Q: What does r²SCAN+rVV10 give for orthorhombic YTe5 (Fmm2, #42) (spin-unpolarized)?
A: The volume per atom is 37 Å3/atom.

Task: estimate the r2SCAN meta-GGA result for trigonal PbMg2I6 (P-3m1, #164).
Answer: high-frequency dielectric constant 4.58

Task: estimate the r²SCAN+rVV10 result for rhombohedral Ag2ZrI6 (R-3, #148).
Answer: ρ 5.64 g/cm³ and cohesive energy 3.04 eV atom⁻¹

Q: What does DFT (PBE) give for hexagonal BaScCu4 (P6/mmm, #191)?
A: The formation energy per atom is -0.1 eV atom⁻¹.

Task: estimate the r2SCAN meta-GGA result for monoclinic Ca3Zr2Ta2N8 (C2, #5).
Answer: formation energy per atom -1.6 eV atom⁻¹

Task: estimate the r²SCAN+U result for O3-sodium chromium oxide.
Answer: volume per atom 10 Å3/atom

Task: estimate the r2SCAN meta-GGA result for cubic LiSr2Pt (Fm-3m, #225).
Answer: magnetic moment 0.0 μB/atom

Q: What does r2SCAN meta-GGA give for triclinic Ca4Y2Se7 (P-1, #2)?
A: The magnetic moment is 0.0 μB/atom.

Task: estimate the DFT code (r²SCAN) result for WS2 containing 10^20.52 Nb atoms/cm³, grown at 1100 °C and anion richness 0.78 (0 = anion-poor, 1 = anion-rich).
Answer: log10 hole carrier concentration (cm-3) 20.52 and dopant chemical potential relative to saturation -0.254 eV

Task: estimate the HSE06 defect energies in mass action result for 4H-SiC:Al ([Al] = 10^17.7 cm⁻³, growth temperature 1600 °C, anion share 1).
Answer: log10 hole carrier concentration (cm-3) 16.84 and dopant chemical potential relative to saturation -1.23 eV

Task: estimate the DFT code (PBEsol) result for Si: silicon with 3 N added, in charge state −1, structure b379a8.
Answer: E − E_initial 0.31 eV

Q: What does RPBE give for the (100) surface of Rh2Sb (Pnma)?
A: The adsorption energy of CO calculated with the RPBE functional is -1.87 eV.

Task: estimate the evGW0 result for monoclinic CaSi2O5.
Answer: computed E_gap 8.7 eV

Task: estimate the r²SCAN+rVV10 result for a (111)-oriented Heusler Au2ZrIn surface.
Answer: work function 4.7 eV

Q: What does our DFT code (LDA) give for Bi in the Ag matrix at −0.8 GPa and a temperature of 100 °C (remark: positive pressure is hydrostatic tension)?
A: The binding energy of a vacancy to the solute is 0.459 eV, the exchange barrier E_ex is 0.413 eV, the relaxation volume per solute atom is 12.0 Å³ and the decimal logarithm of the solute diffusion coefficient in square centimetres per second is -23.12.

Task: estimate the r2SCAN meta-GGA result for tetragonal Ti4Co2Ga16H (I4mm, #107) (spin-unpolarized).
Answer: ρ 7.07 g/cm³, cohesive energy 3.57 eV atom⁻¹ and total density of states (TDOS) at E_F 0.343 per eV per atom

Task: estimate the VASP (PBEsol, Makov-Payne) result for the C impurity in Al26Ga18B4N48.
Answer: depth of the (+/−) level 0.420 eV and effective U 0.256 eV

Q: What does our DFT code (PBE) give for the TiN/HfO2 (1.8 nm)/SiO2 (0.7 nm) stack with 1 Al and 2 Zr in the cap plane, 3 vacancies in the oxygen plane, 4 vacancies in the contact plane and 2 O in the second plane?
A: The threshold voltage (Vt) is -0.139 V, the common logarithm of the gate leakage current per unit area is -2.03 A/cm², the metal gate EWF is 4.07 eV and the work of separation W_sep is 7.62 J/m^2.

Q: What does r²SCAN+D4 give for a (001)-oriented orthorhombic LuSBr surface (Pmmn, #59)?
A: The γ_surf is 0.1 J/m^2.

Task: estimate the r²SCAN+rVV10 result for 1T-silicon ditelluride.
Answer: magnetic moment 0.0 μB/atom

Q: What does HSE06 defect energies in mass action give for WSe2 containing 10^20.65 Nb atoms/cm³, grown at 1100 °C and anion richness 0.6 (0 = anion-poor, 1 = anion-rich)?
A: The log10 hole carrier concentration (cm-3) is 20.65 and the dopant chemical potential relative to saturation is -0.260 eV.

Experiment gives BaTiO3 (R3m) a volume of 12.83 Å³/atom (diffraction).
Q: What does r²SCAN+rVV10 give for orthorhombic BaTiO3 (barium titanium oxide) (Cmcm, #63)?
A: The volume per atom is 13 Å3/atom.

Q: What does r2SCAN meta-GGA give for a H_{i} center in orthorhombic Zr2Ga3 (Fdd2, #43)?
A: The binding energy of a single interstitial H atom is 0.11 eV, the ΔV_rel(H_i) is 1.9 Å³ and the net cell magnetic moment change ΔM for one added H atom is 0.00 μB.

Q: What does r2SCAN meta-GGA give for orthorhombic Y3Pd (Pnma, #62)?
A: The ρ is 5.48 g/cm³, the energy relative to competing phases is -12 meV/atom, the cohesive energy is 4.60 eV atom⁻¹ and the total density of states (TDOS) at E_F is 0.92 per eV per atom.